Rb$_{3}$AlF$_{6}$ [C2/m, #12] by r2SCAN -> average volume per atom 17.3 A^3/atom
BaCaPd$_{2}$In$_{2}$ [P$\bar{3}$m1, #164] by r2SCAN -> average volume per atom 26.5 A^3/atom
Tl$_{2}$Co$_{3}$Cl$_{8}$ [C2/m, #12] by r²SCAN+U+rVV10 -> average volume per atom 25.6 A^3/atom
Rh$_{2}$ZrTe$_{3}$ [P2$_{1}$/m, #11] by r²SCAN+rVV10 -> average volume per atom 24.6 A^3/atom
Ta$_{4}$VRu$_{3}$ [P4/mmm, #123] by r2SCAN -> average volume per atom 15.6 A^3/atom
CsBaVF$_{6}$ [Imma, #74] by r²SCAN+U -> average volume per atom 19.0 A^3/atom
Zr$_{4}$ZnO$_{2}$ [Cmcm, #63] by r2SCAN -> average volume per atom 15.4 A^3/atom
La4AgIn [P4/mmm] by r2SCAN -> average volume per atom 32.8 A^3/atom
La$_{4}$RuAu [C2/c, #15] by r2SCAN -> average volume per atom 29.9 A^3/atom
Ta$_{3}$CrB$_{8}$ [P6/mmm, #191] by r2SCAN -> average volume per atom 8.8 A^3/atom
La4Ni2InB6 [R-3m] by r2SCAN -> average volume per atom 15.9 A^3/atom
K2RbTaTe4 [I-42m] by r²SCAN+rVV10 -> average volume per atom 39.1 A^3/atom
MnPt$_{12}$Sn$_{3}$ [P4/mmm, #123] by r2SCAN -> average volume per atom 16.0 A^3/atom
Li$_{3}$ErSb$_{2}$ [P$\bar{3}$m1, #164] by r2SCAN -> average volume per atom 20.9 A^3/atom
Pd$_{2}$Cu$_{5}$Ag$_{2}$ [C2/m, #12] by r2SCAN -> average volume per atom 13.5 A^3/atom
Ni$_{4}$Pt$_{5}$ [I4/mmm, #139] by r2SCAN -> average volume per atom 13.6 A^3/atom
SnVSe2 [P-6m2] by r2SCAN -> average volume per atom 22.6 A^3/atom
AgCuPuS3 [P-1] by r2SCAN -> average volume per atom 24.3 A^3/atom
C4H6MnO6 [P212121] by r²SCAN+U+rVV10 -> average volume per atom 9.3 A^3/atom [observed: volume 9.54 Å³/atom (173 K, diffraction)]
Cs3AlBi2 [Ibam] by r²SCAN+rVV10 -> average volume per atom 46.0 A^3/atom
CdO8SrTc2 [I-4] by r2SCAN -> average volume per atom 13.5 A^3/atom
Zr$_{2}$FeRu [P4/mmm, #123] by r2SCAN -> average volume per atom 16.9 A^3/atom
VSe$_{2}$ [C2/m, #12] by r²SCAN+rVV10 -> average volume per atom 21.0 A^3/atom
LaTiIr$_{2}$Al [I$\bar{4}$m2, #119] by r2SCAN -> average volume per atom 19.4 A^3/atom